DFT results

alpha-V2O5 (Pmmn), applied [010]–[001] shear of +1.5% | r2SCAN meta-GGA | computed electronic band gap 2.0 eV [measured: unstrained V2O5 (orthorhombic alpha-V2O5, Pmmn): optical gap 2.47 eV (powder, UV-Vis absorption)]
NiAs-type BaO (P63/mmc), biaxially strained by -3% in the (10-10) plane, cell otherwise fixed | HSE06 hybrid DFT | computed smallest direct gap 3.774 eV | elastic strain energy 22.88 meV/atom | mean in-plane stress (negative in compression) -6.083 GPa [measured: unstrained BaO (NaCl type, Fm-3m): smallest direct gap 3.98 eV (single crystal, 2 K, direct gap at X point)]
cubic La3Cu3Sb4 (I-43d), under 2 GPa | HSE06 hybrid DFT | computed electronic band gap 0.5 eV
scheelite GdAsO4 | DFT (PBEsol) | mean atomic volume 12 A^3/atom